First-principles data

DFT-PBEsol run on AgNi2VS4 in P-42m, +1% biaxial strain in the (001) plane finished: magnetic moment per atom = 0.20 μB/atom
DFT (r2SCAN) run on orthorhombic Al3As2Sb in Immm finished: DOS near EF (about ±0.2 eV) = 0.290 states/eV per atom
DFT-PBEsol run on Cr8Co in I4/mmm, +4.5% biaxial strain in the (001) plane finished: DOS near EF (about ±0.2 eV) = 1.034 states/eV per atom, spin polarisation of the electronic states near the Fermi level = 13.24 %, maximum local spin moment = 1.388 μ_B, elastic strain energy = 65.07 meV/atom, mean in-plane normal stress in the tension-positive convention = 19.58 GPa
DFT-PBEsol run on orthorhombic Ta4V2Ge5 in Ibam finished: formation energy per atom = -0.40 eV/atom
PBEsol+SOC run on orthorhombic UGe2 in Cmmm finished: computed band gap = 0.00 eV [experiment: band gap = 0 eV (a metal, no gap)]
r²SCAN+D3(BJ) run on monoclinic C4H4N8O2 in P2_1/c, at 4.5 GPa (remark: without LO-TO splitting) finished: highest Γ-point phonon frequency = 3355 1/cm
PET-OMat-S (machine-learned potential) run on CaAu2 in P6/mmm finished: bulk modulus B0 = 56 GPa
MS-B86bl run on BaSr2Hg4 in Immm finished: DOS near EF (about ±0.2 eV) = 0.760 states/eV per atom